{"formula": "FeIn", "sg": "P6/mmm, hexagonal", "case": "spins parallel", "xc": "PBEsol", "D(E) averaged from about 0.2 eV below to about 0.2 eV above EF [states/eV per atom]": 0.734, "spin polarization near EF [%]": -39.67, "largest local spin magnetic moment μ_spin [μ_B]": 2.054}
{"formula": "Mo3VS8", "sg": "P-6m2, hexagonal", "case": "at 4.5 GPa", "xc": "rev-vdW-DF2", "D(E) averaged from about 0.4 eV below to about 0.4 eV above EF [states/eV per atom]": 0.201, "spin polarization near EF [%]": -8.06, "largest local spin magnetic moment μ_spin [μ_B]": 0.405}
{"formula": "CsRbCaFeH6", "sg": "P3m1, trigonal", "xc": "PBEsol", "average volume per atom [Å³ per atom]": 18.1}
{"formula": "Cs2AlH5", "sg": "P4/mmm", "xc": "optB88-vdW", "reciprocal of the direction-averaged inverse hole effective mass [m0]": 0.963}
{"formula": "LiGaCl4", "sg": "I-4, tetragonal", "xc": "r²SCAN", "E_f [eV atom⁻¹]": -1.61}
{"formula": "MgLi2SiS4", "sg": "Ama2, orthorhombic", "xc": "r²SCAN", "remark": "doubtful: the gap is so narrow that the bands may be inverted", "me* [m0]": 0.37}
{"formula": "V11Mo", "sg": "Immm, orthorhombic", "case": "+1.5% uniaxial strain along [010], other dimensions held", "xc": "r²SCAN", "D(E) averaged from about 0.4 eV below to about 0.4 eV above EF [states/eV per atom]": 1.502, "energy difference ΔE with respect to the unstrained lattice [meV per atom]": 2.734, "σ (uniaxial, tension positive) [GPa]": 4.202}
{"formula": "Nb2CrMn", "sg": "Fm-3m, cubic", "xc": "r²SCAN", "D(E) averaged from about 0.2 eV below to about 0.2 eV above EF [states/eV per atom]": 0.821, "⟨vF⟩ [10⁵ m/s]": 3.983, "G_VRH [GPa]": 85.82, "Hill-averaged Young's modulus [GPa]": 228.2, "C11 [GPa]": 413.2, "C12 [GPa]": 127.8}
{"formula": "Pt2ZnSi", "sg": "P2_1/m, monoclinic", "xc": "r²SCAN", "average volume per atom [Å³ per atom]": 15.8}
{"formula": "Cs2SiF6", "sg": "Fm-3m", "case": "+2% biaxial strain in the (111) plane", "xc": "BLYP", "average volume per atom [Å³ per atom]": 21.2, "measured": "unstrained Cs2SiF6 (Fm-3m): volume = 19.52 Å³/atom (diffraction)"}
{"formula": "TiVN2", "sg": "R-3m, rhombohedral", "case": "-1.5% biaxial strain in the (0001) plane", "xc": "PBEsol", "calculated band gap [eV]": 0.00}
{"formula": "oxide argyrodite Li6PO5Br", "case": "+1.5% biaxial strain in the (001) plane", "xc": "PBEsol", "energy difference ΔE with respect to the unstrained lattice [meV per atom]": 1.339, "mean in-plane stress (negative in compression) [GPa]": 1.624}
{"formula": "PbGe3SSe3", "sg": "Cm, monoclinic", "xc": "r²SCAN", "remark": "doubtful: it relaxed to a cell whose proportions differ from the given one's by over 8%; without LO-TO splitting", "top zone-centre optical mode [cm-1]": 238}
{"formula": "HgN3", "sg": "P21/c", "case": "at 1 GPa", "xc": "r2SCAN+D3(BJ)", "average volume per atom [Å³ per atom]": 15.5}
{"formula": "Pt5Si", "sg": "P-62m, hexagonal", "xc": "HSE06", "remark": "doubtful: it includes the strain energy of another functional's geometry", "E_f [eV atom⁻¹]": -0.21}
{"formula": "In2Al6N4Sb3As", "sg": "Cm, monoclinic", "xc": "LDA", "D(E) averaged from about 0.4 eV below to about 0.4 eV above EF [states/eV per atom]": 0.182}
{"formula": "C4H6N2Te2Si", "sg": "Pmmn, orthorhombic", "case": "at 1 GPa", "xc": "HSE06+D3", "average volume per atom [Å³ per atom]": 15.4}
{"formula": "TeO2", "sg": "C2/c, monoclinic", "case": "+3% shear strain between [100] and [010]", "xc": "DD-r2SCANH", "calculated band gap [eV]": 4.71, "measured": "unstrained TeO2 (amorphous): optical gap = 3.79 eV (UV optical absorption)"}
{"formula": "TlNiScF6", "sg": "P312", "xc": "SCAN+rVV10", "calculated band gap [eV]": 3.71}
{"formula": "Mo3C", "sg": "Pnma, orthorhombic", "xc": "LDA", "remark": "doubtful: it includes the strain energy of another functional's geometry", "E_f [eV atom⁻¹]": -0.03}
{"formula": "Pt3Al5", "sg": "Cmmm, orthorhombic", "xc": "PBEsol", "average volume per atom [Å³ per atom]": 14.5}
{"formula": "Ag8In3Au", "sg": "R3m, rhombohedral", "xc": "HSE06", "E_f [eV atom⁻¹]": 0.05}
{"formula": "CrTi5HfN7", "sg": "R3m", "xc": "PET-OMat-S (machine-learned potential)", "K0 [GPa]": 259}
{"formula": "CdSn2Zn3O6", "sg": "P4mm", "xc": "TASK", "calculated band gap [eV]": 0.23}